{"compound": "W5Ru", "space_group": "Cmmm", "method": "HSE06", "calculated band gap [eV]": 0.00}
{"compound": "ordered Cd₀.₂₅Zn₀.₇₅O", "space_group": "No. 115", "method": "r²SCAN", "calculated band gap [eV]": 0.66, "measured": "Cd0.25Zn0.75O (alloy, P63mc): band gap = 2.46 eV (film, near-band-edge luminescence)"}
{"compound": "SnGe₄Si", "space_group": "No. 44", "system": "3 GPa", "method": "PBEsol", "remark": "doubtful: the gap is so narrow that the bands may be crossed or inverted", "calculated band gap [eV]": 0.03}
{"compound": "GdPd2In", "space_group": "Fm-3m", "method": "optB88-vdW+U", "calculated band gap [eV]": 0.00}
{"compound": "Ga₂ZnSe₄", "space_group": "No. 111", "method": "AM05", "calculated band gap [eV]": 1.23, "measured": "Ga2ZnSe4 (phase not stated): band gap = 2.2 eV (298 K, approximate value)"}
{"compound": "GaSc₂P", "space_group": "No. 166", "method": "PBEsol", "calculated band gap [eV]": 0.00}
{"compound": "rhombohedral perovskite AlPrO₃", "method": "HSE06", "remark": "doubtful", "calculated band gap [eV]": 4.70}
{"compound": "GaYAg₂Se₄", "space_group": "No. 82", "method": "SCAN", "calculated band gap [eV]": 1.54}
{"compound": "Sb2Se3", "space_group": "P-3m1", "method": "r²SCAN+rVV10", "calculated band gap [eV]": 0.27, "measured": "Sb2Se3 (phase not stated): band gap = 1.2 eV (direct, approximate)"}
{"compound": "CaLaAgSe3", "space_group": "P21/m", "system": "on the lattice of CaLaAgTe3", "method": "HISS+SOC", "calculated band gap [eV]": 2.30}
{"compound": "In₂ZnAu", "space_group": "No. 194", "method": "HSEsol", "remark": "doubtful: it relaxed to a cell whose proportions differ from the given one's by over 8%", "calculated band gap [eV]": 0.00}
{"compound": "Sc₃SbBi₂", "space_group": "No. 164", "method": "r²SCAN+SOC", "calculated band gap [eV]": 0.00}
{"compound": "AgCuGeS₂Te", "space_group": "No. 8", "system": "(010) in-plane biaxial strain of +3%, no out-of-plane cell relaxation", "method": "r²SCANh", "calculated band gap [eV]": 1.01}
{"compound": "ordered InP₀.₅Sb₀.₅", "space_group": "No. 122", "method": "MN15", "calculated band gap [eV]": 1.53}
{"compound": "WNbGe₂Si₂", "space_group": "No. 12", "method": "HSE06", "calculated band gap [eV]": 0.00}
{"compound": "ordered InAs₀.₈Sb₀.₂", "space_group": "No. 82", "method": "MS0", "calculated band gap [eV]": 0.00}
{"compound": "Mg2AuGaSe4", "space_group": "I-42m", "system": "at 6 GPa", "method": "MN15", "calculated band gap [eV]": 3.66}
{"compound": "SnGe₂C", "space_group": "No. 160", "system": "(0001) in-plane biaxial strain of +2%, no out-of-plane cell relaxation", "method": "HSE06", "calculated band gap [eV]": 0.00}
{"compound": "TaZnN₂", "space_group": "No. 123", "method": "rMS-RPBEl", "calculated band gap [eV]": 0.00}
{"compound": "MgB₂GeN₄", "space_group": "No. 121", "method": "LDA", "calculated band gap [eV]": 3.09}
{"compound": "Ga₇NP₃As₃", "space_group": "No. 160", "method": "r²SCAN", "calculated band gap [eV]": 0.00}
{"compound": "AlBP₂", "space_group": "No. 160", "system": "4 GPa", "method": "mBEEF", "calculated band gap [eV]": 0.90}
{"compound": "AlMg", "space_group": "No. 65", "system": "in the MgZn lattice", "method": "PBEsol", "calculated band gap [eV]": 0.00, "measured": "unstrained AlMg (phase not stated): band gap = 0 eV (metallic, no gap)"}
{"compound": "Cd₂Si₂PSbAs₂", "space_group": "No. 5", "method": "HSE06", "calculated band gap [eV]": 1.28}
{"compound": "NiGe₃Se₂Te₂", "space_group": "No. 8", "system": "in the SnGe₃Se₂Te₂ lattice", "method": "HISS", "remark": "doubtful", "calculated band gap [eV]": 0.32}
{"compound": "ZnLiPt", "space_group": "No. 107", "system": "in the PtAuZn lattice", "method": "HSE06", "calculated band gap [eV]": 0.00}
{"compound": "CuIr₇", "space_group": "No. 225", "system": "in the Pt₇Cu lattice", "method": "HSE12+SOC", "calculated band gap [eV]": 0.00}
{"compound": "Zr2VMo3N6", "space_group": "P312", "method": "PBEsol", "calculated band gap [eV]": 0.00}
{"compound": "sphalerite-type CdTe", "system": "+1.5% uniaxial deformation along [110]", "method": "SCAN+rVV10", "calculated band gap [eV]": 0.93, "measured": "unstrained CdTe (F-43m): band gap = 1.5 eV (bulk)"}
{"compound": "ordered SrS₀.₂₅Se₀.₇₅", "space_group": "No. 166", "method": "r²SCAN50+SOC", "calculated band gap [eV]": 5.33}
{"compound": "TaPt4", "space_group": "I4/m", "method": "AM05", "calculated band gap [eV]": 0.00}
{"compound": "Ti2PtS2Se4", "space_group": "P3m1", "system": "on the lattice of Sn2PtS2Se4", "method": "GAM", "calculated band gap [eV]": 0.00}